Calculated properties

rubidium bisulfide (RbHS) (space group P2_1/m) / DD-RSH-CAM with spin-orbit coupling / calculated DD-RSH-CAM minimum direct gap minus fundamental gap 0.00 eV
CuBr-IV (space group P4/nmm) / r²SCAN+rVV10 / volume 21.3 Å³ per atom; vs lab value: CuBr (F-43m): volume = 23.03 Å³/atom (diffraction)
Y2SnSe (space group R-3m) / r²SCAN, from the optical spectrum / plasma frequency of the Drude term 2.58 eV
beta-copper monoiodide (space group P-3m1) / r²SCAN+rVV10 / formation energy from the elements -0.18 eV atom⁻¹; vs lab value: CuI (marshite, F-43m): formation enthalpy = -67.8 kJ/mol (298 K)
KNaAl2Te4 (space group P4/mcc) / r²SCAN+rVV10 (remark: without LO-TO splitting) / highest optical phonon frequency at Γ 364 cm^-1
Ag2PdCl6 (space group P-31m) / HSE06 / calculated Eg 1.00 eV
zinc orthosilicate (Zn2SiO4) (space group R-3) / HSE06, on the structure from r²SCAN / high-frequency dielectric constant (HSE06) 2.82
Ti2CN (space group C2/m) / r²SCAN / formation energy from the elements -1.48 eV atom⁻¹
PtCuSn2 (space group P-3m1) / r²SCAN / volume 19.5 Å³ per atom
Cs2YInH6 (space group Fm-3m) / HSE06 / formation energy from the elements -0.14 eV atom⁻¹
PtIn6Ga2O8 (space group Fm-3m) / r²SCAN+rVV10 / volume 14.7 Å³ per atom
CaHfS3 (space group Cmcm), gap: HSE06, wavelength: 589, thickness: 500 / PBEsol with independent particles and HSE06's gap / variation of the optical absorption onset with polarisation 0.62 eV / α(589 nm) 1.89 per μm / photovoltaic efficiency limit for an absorber thickness of 500 nm 13.1 % / IPA optical dielectric constant 8.10